Simulation summary

When orthorhombic AuCuS (Cmcm) is calculated with DFT (PBEsol) (remark: without LO-TO splitting), the highest-frequency Γ mode without LO–TO splitting is 350 cm-1. When tetragonal MgS (P42/mnm) (-2% biaxial strain in the (110) plane) is calculated with r2SCAN meta-GGA (remark: without LO-TO splitting), the highest-frequency Γ mode without LO–TO splitting is 389 cm-1. When unstrained MgS (Fm-3m) is measured, the highest zone-centre phonon is 240 cm⁻¹ (infrared spectroscopy). We ran PET-OMAD-S (machine-learned potential) on tetragonal TiRh2Pd (P4/mmm) (remark: without LO-TO splitting) and found that its highest-frequency Γ mode without LO–TO splitting is 232 cm-1. We ran r2SCAN meta-GGA on purple plague (AuAl2) (-1.5% biaxial strain in the (111) plane) (remark: without LO-TO splitting) and found that its highest-frequency Γ mode without LO–TO splitting is 274 cm-1. We ran PET-OMat-S (machine-learned potential) on monoclinic Hf2ZrIr6Pt3 (C2/m) (+1.5% biaxial strain in the (001) plane, other dimensions held) (remark: without LO-TO splitting) and found that its highest-frequency Γ mode without LO–TO splitting is 198 cm-1. We ran r2SCAN meta-GGA on rhombohedral In2Ga2AsP3 (R3m) (at 1 GPa) (remark: without LO-TO splitting) and found that its highest-frequency Γ mode without LO–TO splitting is 477 cm-1. We ran DFT (PBEsol) on ZrSi5C4Ge2 (P3m1) (remark: without LO-TO splitting) and found that its highest-frequency Γ mode without LO–TO splitting is 858 cm-1. We ran r2SCAN meta-GGA on orthorhombic Pb2Sn2SSe3 (Pmm2) (+1.5% uniaxial strain along [010], other dimensions held) (remark: without LO-TO splitting) and found that its highest-frequency Γ mode without LO–TO splitting is 196 cm-1. When Co2PtNi (I4/mmm) (-3% biaxial strain in the (100) plane) is calculated with PET-OMat-S (machine-learned potential) (remark: without LO-TO splitting), the highest-frequency Γ mode without LO–TO splitting is 268 cm-1. When trigonal Ge5SnS5Te (P3m1) (-3.6% biaxial strain in the (0001) plane) is calculated with r²SCAN+rVV10 (remark: doubtful: it relaxed to a cell whose proportions differ from the given one's by over 8%; without LO-TO splitting), the highest-frequency Γ mode without LO–TO splitting is 363 cm-1. When NbW3 (P4/mmm) is calculated with DFT-LDA (remark: without LO-TO splitting), the highest-frequency Γ mode without LO–TO splitting is 264 cm-1. We ran r2SCAN meta-GGA on rhombohedral Pb3MgGeTe5 (R3m) (on the lattice of Pb3MgSnTe5) (remark: without LO-TO splitting) and found that its highest-frequency Γ mode without LO–TO splitting is 195 cm-1. We ran DFT (PBEsol) on tetragonal LaRuSi3 (I4mm) (remark: without LO-TO splitting) and found that its highest-frequency Γ mode without LO–TO splitting is 392 cm-1. We ran r2SCAN meta-GGA on W2CrFe (Fm-3m) (remark: without LO-TO splitting) and found that its highest-frequency Γ mode without LO–TO splitting is 287 cm-1. When tetragonal Cd4BeSeTe4 (I-4m2) is calculated with DFT (PBEsol) (remark: without LO-TO splitting), the highest-frequency Γ mode without LO–TO splitting is 425 cm-1. We ran DFT (PBEsol) on monoclinic HgSnSTe (C2/m) (remark: without LO-TO splitting) and found that its highest-frequency Γ mode without LO–TO splitting is 171 cm-1. When rhombohedral Sc2InYN4 (R3m) is calculated with r2SCAN meta-GGA (remark: without LO-TO splitting), the highest-frequency Γ mode without LO–TO splitting is 624 cm-1. We ran r2SCAN meta-GGA on orthorhombic CrCu5 (Cmmm) (remark: not the ground state; without LO-TO splitting) and found that its highest-frequency Γ mode without LO–TO splitting is 265 cm-1. We ran MACE-MPA-0 (machine-learned potential) on hexagonal ScTiSnN (P63mc) (remark: without LO-TO splitting) and found that its highest-frequency Γ mode without LO–TO splitting is 405 cm-1. When WSi (P4/nmm) (+2% uniaxial strain along [100], other dimensions held) is calculated with PET-OMAD-S (machine-learned potential) (remark: without LO-TO splitting), the highest-frequency Γ mode without LO–TO splitting is 362 cm-1. When monoclinic SrScS2Cl (C2/m) is calculated with DFT (PBEsol) (remark: without LO-TO splitting), the highest-frequency Γ mode without LO–TO splitting is 336 cm-1. When cubic NaScRuH6 (F-43m) is calculated with PET-OMAD-S (machine-learned potential) (remark: without LO-TO splitting), the highest-frequency Γ mode without LO–TO splitting is 1891 cm-1. We ran r2SCAN meta-GGA on Si-III (+1.5% uniaxial strain along [001]) (remark: without LO-TO splitting) and found that its highest-frequency Γ mode without LO–TO splitting is 458 cm-1. Measurements on unstrained Si (diamond cubic, Fd-3m) find a highest zone-centre phonon of 520 cm⁻¹ (single crystal, micro-Raman). When monoclinic Nb3Si5As (C2) is calculated with PET-OMat-S (machine-learned potential) (remark: without LO-TO splitting), the highest-frequency Γ mode without LO–TO splitting is 380 cm-1.